CoIr2Si4 (space group C2/m), lattice fixed to that of CoIr2Ge4
functional: PBEsol+DMFT
largest screened d-shell local moment in the paramagnetic phase: 0.296 μ_B
maximum short-time (τ = 0) d-shell moment: 1.385 μ_B
m*/m_band: 1.385

wurtzite InN (space group P63mc)
functional: GGA-PBEsol
atomic volume: 15.5 Å^3/atom
measured: volume 15.39 Å³/atom (diffraction)

HfO6Sr2Zr (space group C2/m)
functional: r²SCAN
Voigt–Reuss–Hill shear modulus: 86.83 GPa
Young's modulus E in the Hill approximation: 221.5 GPa
νH: 0.275
vL (polycrystal): 6.560 km/s
transverse sound velocity vt of the polycrystalline aggregate: 3.653 km/s

Xe (space group P63/mmc), -3.6% biaxial strain in the (0001) plane, other dimensions held
functional: LDA
energy difference ΔE with respect to the unstrained lattice: 10.03 meV/atom
average in-plane normal stress (+ tensile, − compressive): -0.852 GPa

AsSSc4SeTe (space group P2/m)
functional: BEEF-vdW
atomic volume: 21.3 Å^3/atom

Cr2Hf5N3 (space group R-3m)
functional: r²SCAN
near-Fermi-level density of states (DOS, window half-width ≈ 0.2 eV): 0.456 states/eV per atom
degree of spin polarisation around EF: 40.28 %
largest local magnetic moment (spin contribution): 3.132 μ_B

CaO4Sr (space group C2)
functional: AM05
computed minimum direct band gap: 3.304 eV

Co4Rh (space group I4/m), pressure: 16 GPa
functional: vdW-DF2
magnetic moment per atom: 1.48 μ_B/atom

C2H9N11O8 (space group C2/c), pressure: 1 GPa
functional: r2SCAN+D3(BJ)
remark: without LO-TO splitting
ω_max(Γ): 3615 cm⁻¹

CdMg2Te4Zn (space group Cm)
functional: GGA-PBEsol
atomic volume: 32.2 Å^3/atom

N2NiSn (space group I-42d)
functional: MACE-MPA-0 (machine-learned potential)
remark: without LO-TO splitting
ω_max(Γ): 412 cm⁻¹

CTe2 (space group P4_2/mnm), pressure: 2 GPa
functional: r2SCAN+D3(BJ)-ATM
computed minimum direct band gap: 1.257 eV

Al7InN8 (space group P-3m1)
functional: GGA-PBEsol
median of the optical transition energies: 8.356 eV

NaLiH2S2 (space group Pm)
functional: SevenNet-l3i5+D3(BJ) (machine-learned potential)
atomic volume: 16.2 Å^3/atom

C3H3BrN2Se3 (space group P21/m)
functional: HSE06+D3
computed minimum direct band gap: 2.293 eV

Ga2Y (space group I4_1/amd)
functional: r²SCAN
atomic volume: 20.9 Å^3/atom
measured: Ga2Y (P6/mmm): volume 21.05 Å³/atom (diffraction)

C10H14O4Pd (space group P-1)
functional: rVV10
harmonic mean of the directional hole effective masses: 2.046 m_0

Mg4Se5Y (space group I4/mmm), lattice fixed to that of Mg4ScSe5
functional: GGA-PBEsol
near-Fermi-level density of states (DOS, window half-width ≈ 0.2 eV): 0.179 states/eV per atom

CoF6Na2 (space group Fm-3m)
functional: LDA
near-Fermi-level density of states (DOS, window half-width ≈ 0.2 eV): 0.756 states/eV per atom
degree of spin polarisation around EF: -100 %
largest local magnetic moment (spin contribution): 0.841 μ_B

Ca3SnO5 (space group I4/mcm)
functional: HSE
computed minimum direct band gap: 2.782 eV

PdPtSSe3 (space group Cm)
functional: rev-vdW-DF2
remark: doubtful: it relaxed to a cell whose proportions differ from the given one's by over 8%
near-Fermi-level density of states (DOS, window half-width ≈ 0.4 eV): 0.251 states/eV per atom

CdP2Si chalcopyrite, under uniaxial strain of -2.4% in the [110] direction
functional: mTASK
effective mass of electrons: 0.33 m_0

Ni4Cu2InGa (space group I4/mmm)
functional: r²SCAN
formation energy: -0.14 eV atom⁻¹

GaAl2Bi3 (space group P3m1), on the lattice of GaAl2Sb3
functional: GGA-PBEsol
Voigt–Reuss–Hill shear modulus: 21.29 GPa
Young's modulus E in the Hill approximation: 57.50 GPa
elastic stiffness coefficient c11: 96.74 GPa
elastic stiffness coefficient c12: 49.17 GPa
elastic stiffness coefficient c13: 45.81 GPa
elastic stiffness coefficient c33: 101.0 GPa